Computed values

Rb2O2 (Immm, orthorhombic)
functional: HSE
V/N: 22.5 Å3/atom

Ba8V7O22 (C2/m)
functional: r²SCAN+U
V/N: 15.0 Å3/atom
expt.: Ba8V7O22 (R-3m): volume = 14.90 Å³/atom (diffraction)

SrNa2TeI2 (P4/nmm, tetragonal)
functional: r²SCAN+rVV10
V/N: 34.7 Å3/atom

Ba3BiO5 (P-1)
functional: r²SCAN+rVV10
V/N: 19.1 Å3/atom

W31N48 (Amm2, orthorhombic)
functional: r²SCAN
V/N: 10.9 Å3/atom

NbCa4Li10NaSi4S20 (I222, orthorhombic)
functional: r²SCAN+rVV10
V/N: 19.3 Å3/atom

W8Sn8O33 (P1, triclinic)
functional: r²SCAN+U
V/N: 13.6 Å3/atom

Be2Ge2AsP3 (C2, monoclinic)
functional: HSE
V/N: 17.9 Å3/atom